formula & symmetry & system & theory & result & experiment \\
\hline
BeZn3Al4Sb4Te4 & Pm & - & r²SCAN+rVV10 & formation energy from the elements -0.3 eV atom⁻¹ & - \\
rhombohedral RbGeI3 & R3m & - & r²SCAN+rVV10 & volume per atom 41 Å3/atom & RbGeI3 (Pm-3m): volume 43.07 Å³/atom (diffraction) \\
(NO)(PF$_{6}$) & R3 & - & r²SCAN+rVV10 & ρ$_{calc}$ 2.81 g/cm^3; decomposition energy (negative if stable) -27 meV/atom; atomisation energy per atom 3.96 eV atom⁻¹ & - \\
PtTe$_{2}$ & R$\bar{3}$m & - & DFT (r2SCAN) & width of the spectral range with hyperbolic behavior 0.00 eV; C* value in CIELAB colour space 2; CIELAB L* 77; CIELAB a* -2; CIELAB yellow-blue coordinate b* 1; smallest principal value of ħω_p 2.53 eV & - \\
ordered W$_{0.5}$Mo$_{0.5}$S$_{2}$ & R3m & temperature: 300 & Boltzmann equation in r²SCAN+rVV10 & average lattice thermal conductivity at room temperature (r2SCAN+rVV10) 92.0 W/mK; average frequency-normalised phonon linewidth at room temperature (Boltzmann transport, r2SCAN) 0.17 %; off-diagonal share of the lattice thermal conductivity at room temperature from r2SCAN Boltzmann transport 0.06 % & - \\
LiSr$_{4}$B$_{3}$P$_{6}$ & Im$\bar{3}$m & - & DFT (r2SCAN) & volume per atom 25 Å3/atom & - \\
ordered BeTe$_{0.25}$S$_{0.75}$ & I$\bar{4}$2m & (102) slab & r²SCAN+rVV10 & valence band maximum below the vacuum level 6.3 eV & - \\
K$_{4}$Na$_{12}$In$_{4}$GeTe$_{12}$ & I23 & - & DFT (r2SCAN) & net magnetic moment μ 0.0 μB/atom & - \\
HfGeO4 & Cmmm & (131) surface & DFT (r2SCAN) & valence band maximum below the vacuum level 6.9 eV & - \\
ScBeSi & P63/mmc & - & r²SCAN+rVV10 & volume per atom 15 Å3/atom & - \\
OsPt7BeSi3 & R3m & - & DFT (r2SCAN) & volume per atom 15 Å3/atom & - \\
GaNbO$_{4}$ & C2/m & (001) slab & r²SCAN+rVV10 & valence band maximum below the vacuum level 7.2 eV & - \\
Ga$_{2}$Se$_{5}$ & C2 & - & r²SCAN+rVV10 & volume per atom 25 Å3/atom & - \\
MgBeGeSiN$_{4}$ & Pc & - & r²SCAN, for one domain at 0 K & magnitude of the longitudinal piezoelectric coefficient d$_{33}$ along c 3.3 pC/N & - \\
Ru$_{2}$ZrSi & Fm$\bar{3}$m & temperature: 900, bands: hse06, carriers: holes, doping: 19 & r²SCAN's bands fitted to HSE06's (with spin-orbit coupling) & SOC-included HSE06 gap of the input bands 0.89 eV & - \\
LuAgMgTe$_{3}$ & P6$_{3}$mc & temperature: 600, bands: hse06, carriers: electrons, doping: 19 & perturbation theory (r²SCAN) & ε$_{inf}$ specified in the AMSET settings 7.2 & - \\
LiPo$_{4}$Te$_{3}$ & P3$_{1}$21 & - & r²SCAN+rVV10 & ρ$_{calc}$ 7.60 g/cm^3; decomposition energy (negative if stable) 30 meV/atom; atomisation energy per atom 2.55 eV atom⁻¹; DOS at E$_{F}$ 0.40 per eV per atom & - \\
SnMo2O8 & P213 & - & DFT (r2SCAN) & ρ$_{calc}$ 3.91 g/cm^3; decomposition energy (negative if stable) 32 meV/atom; atomisation energy per atom 5.37 eV atom⁻¹ & - \\
Sc$_{4}$Zr$_{5}$ & R$\bar{3}$m & (0001) slab & DFT (r2SCAN) & specific surface energy 1.5 J m⁻² & - \\
Al$_{2}$GeO$_{5}$ & Pnma & - & DFT (r2SCAN) & calculated E$_{g}$ (direct) 4.62 eV & - \\
Na$_{2}$Zn$_{4}$W$_{4}$SiO$_{16}$F$_{6}$ & P$\bar{1}$ & - & r²SCANh & optical permittivity ε$_{opt}$ 3.55; minimum optical phonon frequency at q = 0 35 cm⁻¹; frequency of the highest optical mode at the Γ point (LO–TO splitting included) 939 cm⁻¹ & - \\
Cu$_{2}$Hg$_{3}$Ga$_{2}$S$_{2}$Cl$_{6}$ & P$\bar{1}$ & (10$\bar{1}$) slab & DFT (r2SCAN) & valence band maximum below the vacuum level 5.5 eV & - \\
Ga2AlV3O12 & C2/m & - & r²SCAN+U & formation energy from the elements -2.4 eV atom⁻¹ & - \\
AlGe$_{2}$Te & P$\bar{3}$m1 & carriers: both & HSE06 with spin-orbit coupling where it matters, averaged at 300 K, over all directions & HSE06 mean hole effective mass m$_{h}$* 0.32 m_e & - \\